DFT results

According to BEEF-vdW, CsLiGeF6 in P312, trigonal (-1.5% biaxial strain in the (0001) plane) has a ΔE vs. the undeformed cell of 1.847 meV atom⁻¹ and an average in-plane stress (tensile positive) of -0.831 GPa. At the r2SCAN level, Ag2PbSiTe4 in I-42m, tetragonal shows an effective mass of electrons of 0.76 m_e. At the LDA level, Sc2SbSe in P4/mmm, tetragonal (remark: without LO-TO splitting) shows a highest-frequency Γ mode without LO–TO splitting of 272 cm⁻¹. According to PBEsol, PdPt3Zn4 in P4/mmm, tetragonal (on the lattice of PdAu3Zn4) has a lowest zone-center optical phonon frequency (negative if imaginary) of 51.83 cm⁻¹. According to HSE06, Mg3BN3 in P63/mmc has a cell length a of 3.530 Å, a unit cell dimension c of 16.03 Å, a density ρ of 2.414 g/cc, an average nearest-neighbour interatomic distance of 1.737 Å, a shortest center-to-vertex distance in the Mg coordination polyhedron of 2.036 Å and a longest Mg bond length in the first coordination shell of 2.135 Å. Experiment gives Mg3BN3 (P63/mmc) a = 3.545, c = 16.035 Å (diffraction) and a density of 2.39 g/cm³ (hexagonal, Mg3BN3(I), low-pressure phase). At the optPBE-vdW level, HfNbN2 in P63/mmc, hexagonal (on the lattice of HfZrN2) (remark: doubtful) shows a density of electronic states g(E) within roughly 0.2 eV on either side of the Fermi level of 0.624 states/eV per atom. At the PET-MAD-S 1.6 (machine-learned potential) level, Cd4SSeTe2 in R3m, rhombohedral (+1% biaxial strain in the (0001) plane) shows a volume of 31 Å^3/atom. At the PBEsol level, CsNa2Bi in Pmmn, orthorhombic (-1.5% uniaxial strain along [010], other dimensions held) (remark: without LO-TO splitting) shows a highest-frequency Γ mode without LO–TO splitting of 180 cm⁻¹.